Simulation summary

With HSEsol, we obtain for monoclinic MgY2GeO6 in P21/c a magnetic moment of 0.00 μB/atom.
With HSE06, we obtain for hexagonal HgBaSe in P63/mmc a calculated band gap of 0.70 eV.
With r²SCAN, we obtain for hexagonal Hf5Si3 in P63/mcm a shear modulus of 96 GPa and a Young's modulus of 237 GPa.
Calculations on the neutral point defect Vac_Al in rhombohedral Al3YC3 in R3m (Al-rich growth conditions) with r²SCAN yield a formation energy of 4.60 eV.
With r²SCAN, we obtain for hexagonal AlGa5Pt6 in P-62m a volume of 16.8 Å³/atom.
With r²SCAN, we obtain for orthorhombic Ir5Mn3 in Cmmm a spin polarisation of the current, negative for the minority spin of 16 %, a lowest plasma frequency of any direction of 4.30 eV, a highest plasma frequency of any direction of 4.97 eV, a resistivity times mean free path of 9.9 10⁻¹⁶ Ω m², a resistivity times mean free path, along the best axis of 8.5 10⁻¹⁶ Ω m² and a resistivity times mean free path, along the worst axis of 11.7 10⁻¹⁶ Ω m².
Calculations on tetragonal Al2Cu2Si3P4Se4 in P-4 with HSE06 yield a calculated band gap of 1.95 eV.
With r²SCAN, we obtain for tetragonal ZnRu2MgSi2 in P-4m2 a shear modulus of 110 GPa and a Young's modulus of 273 GPa.
With r²SCAN, we obtain for PdPtSe2 in Pmna a magnetic moment of 0.00 μB/atom.
Calculations on Mg2SI2 in P-3c1 with HSE06 yield a calculated least direct gap of 3.63 eV.
Calculations on NiPd in Fd-3m with r²SCAN yield a volume of 12.9 Å³/atom.
With r2SCAN+U+rVV10, we obtain for the rhombohedral Cu5CsO3 (11-26) surface in R-3m (remark: may be polar) a surface energy of 0.80 J/m2.
Calculations on the rhombohedral Al3CuTi2 (10-14) surface in R-3m with r²SCAN yield a surface energy of 1.97 J/m2.
Calculations on ThMn12-type Fe11TiDy in Imm2 with r²SCAN yield a formation energy of -0.04 eV/atom.
Calculations on monoclinic La2TlSbO6 in P21/c with HSE06 yield a calculated least direct gap of 4.21 eV and a calculated band gap with spin-orbit coupling of 3.71 eV.
With rev-vdW-DF2, we obtain for tetragonal CuBiPbO2S in P4/nmm a formation energy of -0.90 eV/atom.
Calculations on monoclinic Rh6Nb5Sb6 in Cm with r²SCAN yield a volume of 20.5 Å³/atom.
As measured, VMgO3 (Cmmm) has a volume of 13.88 Å³/atom (diffraction). Calculations on orthorhombic VMgO3 in Cmcm with r2SCAN+U yield a volume of 13.9 Å³/atom.
Calculations on monoclinic Be2Cd5O7 in C2 with r²SCAN yield a density of 6.49 g/cm³, an energy above competing phases of 132 meV/atom and a cohesive energy of 3.96 eV/atom.
Calculations on orthorhombic AgCaPO4 in Cmcm with HSE06 yield a calculated band gap of 3.79 eV.
Calculations on the point defect N_i in orthorhombic Al8LaSr3 in Pmma with BEEF-vdW yield a change of the cell's net moment with one N atom added of 0.00 μB.
Calculations on monoclinic PtCdMgO4 in Cc with r²SCAN yield a magnetic moment of 0.00 μB/atom.
With r²SCAN, we obtain for trigonal Hf2ThO6 in P-31m a bulk modulus of 176 GPa.
Calculations on orthorhombic WBa2O5 in Pnma with r²SCAN yield a magnetic moment of 0.00 μB/atom.
Calculations on rhombohedral MgK3CsI6 in R-3c with r²SCAN yield a calculated least direct gap of 4.06 eV.
With r2SCAN+D4, we obtain for the monoclinic BiICl4 (150) surface in C2/c a surface energy of 0.12 J/m2.
Calculations on monoclinic Te3S2O15 in C2/c with r2SCAN+D4 yield a shear modulus of 33 GPa and a Young's modulus of 77 GPa.
With r²SCAN, we obtain for the (110) surface of alpha-AgVO3 in C2/c a surface energy of 0.42 J/m2.
Calculations on trigonal PtRhSb2 in P-3m1 with OFR2 yield a density of 11.43 g/cm³ and a states at Fermi level of 0.47 per eV per atom.
With r²SCAN, we obtain for rhombohedral Ti2LaNaO6 in R32 a calculated least direct gap of 2.58 eV.
With r²SCAN, we obtain for tetragonal TaTi2O6 in P42/mnm (remark: the magnetic order is undecided) a magnetic moment of 0.11 μB/atom.
With r²SCAN, we obtain for trigonal Mg8Sc24B32F3 in P3m1 a bulk modulus of 113 GPa.